Simulation summary

Ge₂Sb₂SeS₄ [No. 8]; MACE-MPA-0 (machine-learned potential); volume 26.3 Å³ per atom
HfSTe [No. 156]; PBE+D3(BJ); volume 25.1 Å³ per atom
VSSe [No. 156]; PBE+D3(BJ); volume 17.4 Å³ per atom
Hf₂ZrCN₂ [No. 5]; PBE; volume 12.2 Å³ per atom
VSn2S6 [C2/m]; PBE+D3(BJ); volume 20.5 Å³ per atom
Au3Mg2 [P-3m1]; CHGNet 0.3.0 (machine-learned potential); volume 20.5 Å³ per atom
delta-TiH2 [Fm-3m]; PBEsol; volume 7.0 Å³ per atom [measured: volume = 7.42 Å³/atom (diffraction)]
YScInN3 [P2/m]; PBEsol; volume 12.7 Å³ per atom